First-principles data

trigonal InGa2Al3Sb6 [P3m1], biaxially strained by -1% in the (11-20) plane by hybrid DFT (HSE06) -> volume per atom 30 Å³/atom
orthorhombic Ag2AsS3 [Imm2], biaxially strained by -1.5% in the (100) plane by DFT-PBEsol -> volume per atom 21 Å³/atom
orthorhombic K3NbO4 [Imm2] by DFT (r2SCAN) -> volume per atom 23 Å³/atom
orthorhombic NbTiC [Pmmn] by DFT (r2SCAN) -> volume per atom 14 Å³/atom
cubic Sc3InN4 [Pm-3m] by DFT (r2SCAN) -> volume per atom 12 Å³/atom
triclinic Ca2Sn3Zn [P1] by HISS -> volume per atom 26 Å³/atom
InS [R-3m] by rev-vdW-DF2 -> volume per atom 27 Å³/atom [lab value: InS (Pnnm): volume 23.29 Å³/atom (diffraction)]
tetragonal LaRu2Si2B [P4/mmm] by BEEF-vdW -> volume per atom 16 Å³/atom
tetragonal Na2LiTaS4 [P-42m], -1% [100] uniaxial strain by hybrid DFT (HSE06) -> volume per atom 36 Å³/atom
trigonal CaTc2O8 [P-3m1] by DFT (LDA) -> volume per atom 14 Å³/atom
hexagonal BaPt3Ag2 [P6/mmm] by DFT (r2SCAN) -> volume per atom 20 Å³/atom
defect chalcopyrite cobalt thiogallate by DFT-PBEsol -> volume per atom 20 Å³/atom
WSi3C4 [Amm2], -4.5% biaxial strain in the (001) plane by DFT-PBEsol -> volume per atom 11 Å³/atom
trigonal MgZn5S4Se2 [P3m1] by DFT (r2SCAN) -> volume per atom 21 Å³/atom
rhombohedral Cu3VSSe3 [R3m] by DFT-PBEsol -> volume per atom 20 Å³/atom
cubic Ca5Mg3Si4 [P-43m] by DFT (LDA) -> volume per atom 25 Å³/atom
rhombohedral In4B3Sb3As4 [R3m] by DFT (r2SCAN) -> volume per atom 24 Å³/atom
cubic Ba2HoSbO6 [Fm-3m], biaxially strained by -1.5% in the (001) plane by PET-OMat-S (machine-learned potential) (remark: not the ground state) -> volume per atom 15 Å³/atom
tetragonal Cs2HgGeSe4 [I-4] by DFT-PBEsol -> volume per atom 34 Å³/atom
orthorhombic Co4ZrTaSi4 [Cmmm], biaxially strained by +1.6% in the (001) plane by PET-MAD-S 1.6 (machine-learned potential) -> volume per atom 13 Å³/atom
monoclinic Ca2FeCo3Si2P2 [C2] by MACE-MPA-0 (machine-learned potential) -> volume per atom 15 Å³/atom
Rb2Li2SnO4 [C2/m] by MACE-MPA-0 (machine-learned potential) -> volume per atom 14 Å³/atom
monoclinic BeCu2BrCl3 [Cm] by GFN1-xTB (tight binding) -> volume per atom 22 Å³/atom
MgHg2S3 [Immm] by DFT (r2SCAN) -> volume per atom 20 Å³/atom